{"formula": "ZrHfCN", "sg": "P3m1", "xc": "DFT-PBEsol", "DOS within ~0.4 eV of E_F [states/eV per atom]": 0.314}
{"formula": "W3Mo2", "sg": "Fmmm", "case": "(010) surface, 9.0 Å film", "xc": "DFT-PBEsol", "remark": "doubtful: it includes the strain energy of another functional's geometry", "surface energy σ [J m-2]": 3.5}
{"formula": "PtSSe", "case": "sheet", "xc": "DFT-PBE", "remark": "doubtful", "ionization potential (IP) [eV]": 5.6}
{"formula": "Ga2AlP3", "sg": "I-4m2", "case": "(100) surface, 3.9 Å film", "xc": "PBE+D3", "calculated electronic band gap [eV]": 2.0}
{"formula": "IrRu", "sg": "P6̄m2", "case": "point defect V_Ir×, 36-atom cell", "xc": "DFT-PBE", "DOS within ~0.4 eV of E_F [states/eV per atom]": 0.938}
{"formula": "Fe₂SrAs₂(101) surface", "sg": "I4/mmm", "case": "7.5 Å film", "xc": "DFT (r2SCAN)", "total magnetic moment per atom [Bohr magnetons per atom]": 1.0}
{"formula": "ZrN", "sg": "I4/mmm", "case": "point defect Hf_Zr, under -0.75% of biaxial strain in the (001) plane, 1 in 16", "xc": "PET-OMat-S (machine-learned potential)", "substitution energy E_sub [eV]": -0.1}
{"formula": "Nb₂CN(101̄0) surface", "sg": "R3̄m", "case": "5.4 Å film", "xc": "DFT-PBEsol", "mean nearest-neighbor separation [Å]": 2.022, "film thickness measured between the outermost atomic centers [Å]": 4.361, "minimum atomic pair distance r_min [Å]": 1.957}
{"formula": "CrOCl", "sg": "Pmmn", "case": "sheet, 2 layers", "xc": "DFT-PBE", "ionization potential (IP) [eV]": 5.7}
{"formula": "Ta₂O₅", "sg": "Cmmm", "xc": "DFT (r2SCAN)", "E_form [eV atom⁻¹]": -3.1, "experiment": "Ta2O5 (phase not stated): formation enthalpy = -2091.6 kJ/mol (298 K)"}
{"formula": "6R-CaSi₂", "case": "point defect Ti_Ca, 1 in 8", "xc": "DFT (r2SCAN)", "remark": "doubtful: the cell isn't fully relaxed", "DOS within ~0.4 eV of E_F [states/eV per atom]": 0.196, "DOS spin polarization near E_F [%]": 26.34, "total spin magnetic moment of the cell [μB]": 1.758, "largest single-site spin moment (m_max) [μB]": 1.322}
{"formula": "Be2SiGeAs4", "sg": "I-4", "case": "Sb substituting for Si, 1 in 5", "xc": "PBE+D3(BJ)", "remark": "doubtful", "total spin magnetic moment of the cell [μB]": 0.276, "largest single-site spin moment (m_max) [μB]": 0.018}
{"formula": "Ga₃As₂PO₁₂", "sg": "C2", "xc": "DFT-PBEsol", "CBM effective mass [m_e]": 0.49}
{"formula": "PdAs2", "sg": "C2/c", "case": "Pt substituting for Pd, 1 in 18", "xc": "DFT-PBE", "calculated maximum gap around the Fermi energy [eV]": 0.435, "calculated energy gap between occupied and unoccupied states [eV]": 0.435}
{"formula": "wurtzite ZnO", "sg": "P63mc", "case": "(10-10) surface, 5.7 Å film", "xc": "r²SCANh+D4", "ionization potential (IP) [eV]": 6.6, "experiment": "ionisation energy = 7.82 eV ((10-10) face)"}
{"formula": "Mn2SiGe", "sg": "P21", "case": "(100) surface, 4.6 Å film", "xc": "DFT (LDA)", "DOS within ~0.2 eV of E_F [states/eV per atom]": 0.751, "DOS spin polarization near E_F [%]": -8.05, "largest single-site spin moment (m_max) [μB]": 2.619}
{"formula": "C54 TiSi2", "sg": "Fddd", "case": "(010) surface, 10.2 Å film", "xc": "PET-OMat-S (machine-learned potential)", "surface energy σ [J m-2]": 1.9}
{"formula": "CdPdHf₄(100) surface", "sg": "C2/m", "case": "17.8 Å film", "xc": "DFT-PBE", "mean nearest-neighbor separation [Å]": 2.950, "film thickness measured between the outermost atomic centers [Å]": 15.55, "minimum atomic pair distance r_min [Å]": 2.892}
{"formula": "MoW₃Te₈", "sg": "Pm", "xc": "DFT-PBE", "DOS within ~0.4 eV of E_F [states/eV per atom]": 0.305}
{"formula": "rhombohedral In₂ZnS₄", "sg": "R3m", "case": "point defect Sb_S (next to 3 In), 25% Sb", "xc": "r²SCAN+D4", "remark": "doubtful", "total spin magnetic moment of the cell [μB]": 0.306, "largest single-site spin moment (m_max) [μB]": 0.123}
{"formula": "GeSi₃", "sg": "Cm", "xc": "DFT-PBEsol", "volume per atom [A^3/atom]": 21}
{"formula": "AgCo₃", "sg": "I4/mmm", "xc": "EAM (force field)", "volume per atom [A^3/atom]": 13}
{"formula": "CuAgHf₄(100) surface", "sg": "C2/m", "case": "5.7 Å film", "xc": "DFT-PBEsol", "DOS within ~0.2 eV of E_F [states/eV per atom]": 2.395}
{"formula": "AlGa₂As₃(112̄0) surface", "sg": "P3m1", "case": "10.0 Å film", "xc": "optB86b-vdW", "CBM depth below vacuum [eV]": 4.4}